1. RuNiGaAl (space group Pmmm): PET-OMat-S (machine-learned potential) (remark: without LO-TO splitting) highest-frequency Γ mode without LO–TO splitting 356 cm^-1
2. Li2Ga intermetallic (space group Cmcm, #63), -2% axial strain in the [010] direction: DFT (PBEsol) (remark: without LO-TO splitting) highest-frequency Γ mode without LO–TO splitting 426 cm^-1
3. magnesium oxide MgO4 (space group P2/m, #10): r2SCAN+D3(BJ) (remark: without LO-TO splitting) highest-frequency Γ mode without LO–TO splitting 1563 cm^-1
4. strontium calcium oxide SrCaO2 (space group R-3m, #166): PET-OMat-S (machine-learned potential) (remark: without LO-TO splitting) highest-frequency Γ mode without LO–TO splitting 429 cm^-1
5. RbKZnSn intermetallic (space group P2_1/m, #11), (001) in-plane biaxial strain of +3.6%: CHGNet 0.3.0+D3(BJ) (machine-learned potential) (remark: doubtful: it relaxed to a cell whose proportions differ from the given one's by over 8%; without LO-TO splitting) highest-frequency Γ mode without LO–TO splitting 180 cm^-1
6. Si4Ge3Sn (space group Cm, #8), (001) in-plane biaxial strain of -1%: DFT (PBEsol) (remark: without LO-TO splitting) highest-frequency Γ mode without LO–TO splitting 494 cm^-1
7. K2SCl6 (space group Fm-3m, #225): PET-MAD-S 1.6 (machine-learned potential) (remark: without LO-TO splitting) highest-frequency Γ mode without LO–TO splitting 367 cm^-1
8. LiO2Cl (space group C2/c, #15): DFT (r2SCAN) (remark: without LO-TO splitting) highest-frequency Γ mode without LO–TO splitting 842 cm^-1
9. Cu2GeS2Te (space group Imm2, #44): DFT (r2SCAN) (remark: without LO-TO splitting) highest-frequency Γ mode without LO–TO splitting 369 cm^-1
10. GeSi4 (space group I-4m2, #119), under 0.5 GPa: DFT (PBEsol) (remark: without LO-TO splitting) highest-frequency Γ mode without LO–TO splitting 496 cm^-1
11. chalcopyrite magnesium germanium arsenide: DFT (PBEsol) (remark: without LO-TO splitting) highest-frequency Γ mode without LO–TO splitting 288 cm^-1
12. In4N3P (space group Pm, #6): DFT (r2SCAN) (remark: without LO-TO splitting) highest-frequency Γ mode without LO–TO splitting 544 cm^-1
13. FeNi3Al4 (space group P4/mmm), +1.2% biaxial strain in the (100) plane: hybrid DFT (HSE06) (remark: without LO-TO splitting) highest-frequency Γ mode without LO–TO splitting 423 cm^-1
14. strontium peroxide (space group Cmcm, #63), -3% axial strain in the [100] direction: r2SCAN+D4 (remark: without LO-TO splitting) highest-frequency Γ mode without LO–TO splitting 883 cm^-1 [experimental value: unstrained SrO2 (I4/mmm): highest zone-centre phonon = 865 cm⁻¹ (powder, Raman)]
15. strontium scandium copper telluride SrScCuTe3 (space group P2_1/m, #11): DFT (PBEsol) (remark: without LO-TO splitting) highest-frequency Γ mode without LO–TO splitting 236 cm^-1
16. Si3Ge2Sn (space group I-4m2, #119): DFT (PBEsol) (remark: without LO-TO splitting) highest-frequency Γ mode without LO–TO splitting 450 cm^-1
17. K2SrMgBi2 intermetallic (space group P-4m2, #115): DFT-LDA (remark: without LO-TO splitting) highest-frequency Γ mode without LO–TO splitting 190 cm^-1
18. HfNiCuIn (space group F-43m): HISS+SOC (remark: without LO-TO splitting) highest-frequency Γ mode without LO–TO splitting 184 cm^-1
19. CuC4N2H4Cl2 (space group C2/m, #12), under 3 GPa: rVV10 (remark: without LO-TO splitting) highest-frequency Γ mode without LO–TO splitting 3161 cm^-1
20. Mg3Cu4Al intermetallic (space group P4/mmm, #123): DFT (PBEsol) (remark: without LO-TO splitting) highest-frequency Γ mode without LO–TO splitting 288 cm^-1
21. Ru3Al5 intermetallic (space group P2/m, #10): DFT (PBEsol) (remark: without LO-TO splitting) highest-frequency Γ mode without LO–TO splitting 403 cm^-1
22. In3Al2P4Sb (space group R3m, #160): DFT (r2SCAN) (remark: without LO-TO splitting) highest-frequency Γ mode without LO–TO splitting 433 cm^-1
23. potassium bismuth tungstate (space group I-4, #82): DFT (PBEsol) (remark: without LO-TO splitting) highest-frequency Γ mode without LO–TO splitting 907 cm^-1
24. In5GaP4Sb2 (space group C222, #21), [010] axis strained by +1%, remaining dimensions unchanged: DFT (PBEsol) (remark: without LO-TO splitting) highest-frequency Γ mode without LO–TO splitting 317 cm^-1